Calculated properties

TaNb2VN4 (P-6m2), neutral V vacancy, 32-atom cell
functional: optB86b-vdW
density of states N(E) averaged over approximately EF ± 0.4 eV: 0.330 states/eV per atom
electron spin polarization in an energy window around EF: 18.26 %
M_tot per cell: 1.417 Bohr magnetons
highest spin magnetic moment among all atomic sites: 0.435 Bohr magnetons

famatinite-type Cu3AsSe4, Na atom occupying a Cu lattice site (Na_{Cu}) (site 2 of 2), 1 in 15
functional: hybrid DFT (HSE06)
density of states N(E) averaged over approximately EF ± 0.4 eV: 0.040 states/eV per atom

NbAu2 (No. 191), Bi atom occupying a Nb lattice site (Bi_{Nb}), 1 in 9
functional: DFT-PBEsol
density of states N(E) averaged over approximately EF ± 0.4 eV: 0.459 states/eV per atom

L12 Ni3Ge (Pm-3m)
functional: r²SCAN+rVV10
density of states N(E) averaged over approximately EF ± 0.4 eV: 0.655 states/eV per atom

V3W (No. 225), neutral H interstitial (H_{i}), 32-atom cell
functional: SG4
density of states N(E) averaged over approximately EF ± 0.4 eV: 1.275 states/eV per atom

Ti3Nb2C2N3 (No. 139), P atom occupying a N lattice site (P_{N}) (next to 2 Nb and 4 Ti), 1 in 15
functional: DFT (r2SCAN)
density of states N(E) averaged over approximately EF ± 0.4 eV: 0.372 states/eV per atom

Hf2Zr4CN5 (No. 47), neutral vacancy on the Zr sublattice (V_{Zr}) (site 1 of 3), 48-atom cell
functional: DFT-PBEsol
density of states N(E) averaged over approximately EF ± 0.4 eV: 0.278 states/eV per atom

titanium monotelluride (No. 129), neutral vacancy on the Ti sublattice (V_{Ti}), 32-atom cell
functional: r²SCAN+D3(BJ)-ATM
density of states N(E) averaged over approximately EF ± 0.4 eV: 0.542 states/eV per atom

ordered LaZnAl0.75In0.25 (No. 6)
functional: DFT-PBEsol
density of states N(E) averaged over approximately EF ± 0.4 eV: 0.619 states/eV per atom
G_Hill: 38.98 GPa
Hill-averaged Young's modulus: 95.75 GPa
frequency of the highest optical mode at Γ in the computed cell: 310.7 cm^-1
mixing enthalpy with respect to C2/m LaZnAl and C2/m LaZnIn: 3.577 meV/atom
Poisson's ratio νH in the Hill approximation: 0.228

(10-10) PtAu surface (No. 194), 14.5 Å film
functional: DFT-PBEsol
density of states N(E) averaged over approximately EF ± 0.4 eV: 0.718 states/eV per atom

Nb12Al3Sn (No. 47), neutral vacancy on the Nb sublattice (V_{Nb}) (site 5 of 5), 32-atom cell
functional: DFT-PBEsol
density of states N(E) averaged over approximately EF ± 0.4 eV: 1.091 states/eV per atom

Zr2PdAl3 (No. 166), Y atom occupying a Zr lattice site (Y_{Zr}), 1 in 8
functional: optB88-vdW
density of states N(E) averaged over approximately EF ± 0.4 eV: 0.854 states/eV per atom

LaIrCu (No. 12), neutral vacancy on the Ir sublattice (V_{Ir}), 36-atom cell
functional: DFT (r2SCAN)
density of states N(E) averaged over approximately EF ± 0.4 eV: 0.534 states/eV per atom

MgCo2P2 (No. 139)
functional: hybrid DFT (HSE06)
density of states N(E) averaged over approximately EF ± 0.4 eV: 0.346 states/eV per atom

4H-NbSe2 (P-6m2)
functional: r²SCAN+rVV10
density of states N(E) averaged over approximately EF ± 0.4 eV: 0.720 states/eV per atom

NdAlGe2 (No. 164)
functional: HSE12
remark: doubtful: it relaxed to a cell whose proportions differ from the given one's by over 8%
density of states N(E) averaged over approximately EF ± 0.4 eV: 0.364 states/eV per atom
electron spin polarization in an energy window around EF: 82.07 %
highest spin magnetic moment among all atomic sites: 3.754 Bohr magnetons

Ti5V3C4 (No. 8), neutral vacancy on the C sublattice (v_{C}) (site 4 of 4), 36-atom cell
functional: hybrid DFT (HSE06)
density of states N(E) averaged over approximately EF ± 0.4 eV: 0.514 states/eV per atom

A15 Nb3Si, Mg atom occupying a Nb lattice site (Mg_{Nb}), 1 in 24
functional: hybrid DFT (HSE06)
density of states N(E) averaged over approximately EF ± 0.4 eV: 0.686 states/eV per atom

WMo2CrN4 (P3m1), C substituting for N (site 5 of 8), 4.17% C
functional: HISS
remark: doubtful: the average over energy may be far from the value at the Fermi level itself, and can even change the other way
density of states N(E) averaged over approximately EF ± 0.4 eV: 0.229 states/eV per atom

Sr2IrCu3Ga4 (No. 115)
functional: DFT-PBEsol
density of states N(E) averaged over approximately EF ± 0.4 eV: 0.480 states/eV per atom

A15 Mo3Sn (Pm-3n), Bi substituting for Sn, 1 in 8
functional: DFT (r2SCAN)
density of states N(E) averaged over approximately EF ± 0.4 eV: 0.564 states/eV per atom

ZnIr2Sn2 (No. 164), neutral Ir-on-Zn antisite defect (Ir_{Zn}), 30-atom cell
functional: r²SCAN+SOC
density of states N(E) averaged over approximately EF ± 0.4 eV: 0.428 states/eV per atom

Rh3Sn (No. 221), Sb atom occupying a Sn lattice site (Sb_{Sn}), 1 in 8
functional: mTASK
density of states N(E) averaged over approximately EF ± 0.4 eV: 0.861 states/eV per atom

SrPdGe3 (I4mm), Au substituting for Pd, 1 in 5
functional: DFT (r2SCAN)
density of states N(E) averaged over approximately EF ± 0.4 eV: 0.308 states/eV per atom

HfSeTe (No. 8)
functional: rVV10
density of states N(E) averaged over approximately EF ± 0.4 eV: 0.218 states/eV per atom

PtAuGa2 (No. 164), neutral H interstitial (H_{i}), 36-atom cell
functional: DFT-PBEsol
density of states N(E) averaged over approximately EF ± 0.4 eV: 0.342 states/eV per atom

TaW5Mo (No. 42), vanadium atom occupying a W lattice site (site 1 of 5), 10% V
functional: hybrid DFT (HSE06)
density of states N(E) averaged over approximately EF ± 0.4 eV: 0.369 states/eV per atom

Sr5Al5Sn (P-6m2), Hg substituting for Al (3-fold site), 1 in 20
functional: DFT-PBEsol
density of states N(E) averaged over approximately EF ± 0.4 eV: 0.428 states/eV per atom

GdCrO4 (I41/amd)
functional: DFT-PBEsol
density of states N(E) averaged over approximately EF ± 0.4 eV: 0.432 states/eV per atom
electron spin polarization in an energy window around EF: 87.71 %
highest spin magnetic moment among all atomic sites: 6.891 Bohr magnetons
measured: ordered moment 6.8 μB (for Gd, 2 K, neutron powder diffraction)

Zr2AgSe4 (No. 141), Hf atom occupying a Zr lattice site (Hf_{Zr}), 1 in 8
functional: DFT (r2SCAN)
density of states N(E) averaged over approximately EF ± 0.4 eV: 0.428 states/eV per atom

VPt3 (No. 194), Au atom occupying a Pt lattice site (Au_{Pt}), 1 in 18
functional: hybrid DFT (HSE06)
remark: doubtful: the cells may be in different spin or electronic states, so their differences needn't come from the stated change
density of states N(E) averaged over approximately EF ± 0.4 eV: 0.554 states/eV per atom
electron spin polarization in an energy window around EF: 29.41 %
M_tot per cell: 8.071 Bohr magnetons
highest spin magnetic moment among all atomic sites: 1.746 Bohr magnetons

Co2Ga3 (No. 164), Hg atom occupying a Ga lattice site (Hg_{Ga}) (11-fold site), 5.56% Hg
functional: DFT (r2SCAN)
density of states N(E) averaged over approximately EF ± 0.4 eV: 0.779 states/eV per atom